DFT results

monoclinic Pb7SnS6Se2 in No. 12 / GW (G0W0 from r2SCAN) / calculated band gap Eg 0.5 eV
monoclinic ordered Cu2HfSe2.5S0.5 in No. 6 / PBEsol / calculated band gap Eg 0.3 eV
monoclinic Ca2La2Pd2CuAg in No. 8 / HSE12s+SOC / calculated band gap Eg 0.0 eV
orthorhombic Sb2TeO6 in No. 41 / TASK / calculated band gap Eg 1.3 eV
rhombohedral SrCaIr3Rh in No. 160 / mBEEF / calculated band gap Eg 0.0 eV
trigonal SnCd3STe3 in No. 156, +1.6% biaxial strain in the (11-20) plane / HSE06 / calculated band gap Eg 0.5 eV
Ba2Pt in R-3m / HSE06 / calculated band gap Eg 0.0 eV
monoclinic In2GaTeSe2 in No. 8, -2% uniaxial strain along [100] / r2SCAN+D3(BJ) / calculated band gap Eg 0.9 eV
B2 FeAl, +1.6% biaxial strain in the (111) plane, other dimensions held / r2SCAN+SOC / calculated band gap Eg 0.0 eV [observed: unstrained FeAl (Pm-3m): band gap = 0 eV (metallic, no gap)]
monoclinic Ga6SbN2As5 in No. 8 / r²SCAN / calculated band gap Eg 0.2 eV
rhombohedral MgAlAsSe in No. 160 / HSE06 / calculated band gap Eg 2.7 eV
C2H6Cl5TaS in Cmc21 / r2SCAN+D3(BJ) / calculated band gap Eg 2.8 eV
V7Rh in Im-3m / LDA / calculated band gap Eg 0.0 eV
AlB2-type CrB2 in P6/mmm, +3% biaxial strain in the (0001) plane, other dimensions held / LDA (VWN) / calculated band gap Eg 0.0 eV [observed: unstrained CrB2 (P6/mmm): band gap = 0 eV (a metal, no gap)]
CF-type CaAl2O4, -3% biaxial strain in the (001) plane / PBEsol / calculated band gap Eg 4.6 eV
monoclinic Al2S3 in No. 15, on the lattice of Al2Se3 / r2SCAN-L (remark: doubtful: a control may not isolate what it is meant to, or may not be quite as described) / calculated band gap Eg 1.9 eV [observed: unstrained Al2S3 (wurtzite): band gap = 4.1 eV (298 K)]
monoclinic C6H4Se4 in No. 14 / HSE06+D3 / calculated band gap Eg 2.0 eV
monoclinic KBiSSe in No. 8 / HSE06 / calculated band gap Eg 1.9 eV
beta-Lu2Si2O7 / DD-RSH-CAM+SOC / calculated band gap Eg 8.7 eV [observed: optical gap = 7.15 eV (10 K, exciton peak in synchrotron VUV luminescence excitation)]
tetragonal ScO2 in No. 141 / r2SCAN+rVV10 / calculated band gap Eg 0.0 eV
hexagonal Mg3Y3Au2Cu in No. 189, +1.2% biaxial strain in the (11-20) plane / PBEsol / calculated band gap Eg 0.0 eV
orthorhombic BTe in No. 42 / HSE06 / calculated band gap Eg 2.0 eV
Sr2CrO3H in Immm / HSE12s (remark: not the ground state; doubtful) / calculated band gap Eg 2.9 eV
hexagonal MoIr3 in No. 194, -1.5% uniaxial strain along [1-100] / PBEsol+DMFT / calculated band gap Eg 0.0 eV
trigonal Mg3S2Te in No. 164, -3% uniaxial strain along [11-20], other dimensions held / WC / calculated band gap Eg 0.0 eV
ferroelectric LiTaO3 in R3c / GW (G0W0 from r2SCAN) / calculated band gap Eg 5.5 eV [observed: band gap = 4.8 eV]
monoclinic GaSbO4 in No. 12, +1.5% shear strain between [010] and [001] / evGW@r2SCAN / calculated band gap Eg 4.4 eV
monoclinic CaIn2I4 in No. 12 / HSE06 / calculated band gap Eg 2.9 eV
D019 V3Sn in P63/mmc / PBEsol / calculated band gap Eg 0.0 eV [observed: V3Sn (A15, Pm-3n): band gap = 0 eV (a metal, no gap)]
orthorhombic AgTeS2 in No. 31, +2% biaxial strain in the (010) plane, other dimensions held / HSE06 / calculated band gap Eg 0.0 eV
Sn4S3Se in Pmm2 / HSE06 / calculated band gap Eg 0.6 eV [observed: SnS0.75Se0.25 (alloy, orthorhombic, Pnma): smallest direct gap = 1.2 eV (film, UV-Vis transmission)]
cubic ordered FeNi2In0.75Ga0.25 in No. 221 / AM05 / calculated band gap Eg 0.0 eV